Simulation summary

Q: What does DD-r2SCANH with spin-orbit coupling give for cubic BaSnO₃ (with r2SCAN cell and atomic positions)?
A: The calculated minimum direct band gap is 3.94 eV.
In the lab, it shows a smallest direct gap of 3.5 eV (cubic perovskite, approximate).

Q: What does SCAN give for diamond cubic Si (space group Fd3̄m, no. 227)?
A: The second-order elastic constant C33 is 172 GPa, the second-order elastic constant C44 is 84.5 GPa and the second-order elastic constant C66 is 84.5 GPa.
Measurements on Si (Fd-3m) find a C33 of 166.1 GPa (single crystal, sample axes, axes 1 and 2 not cube axes, laser ultrasonics group velocity) and a C44 of 79.62 GPa (single crystal, 300 K).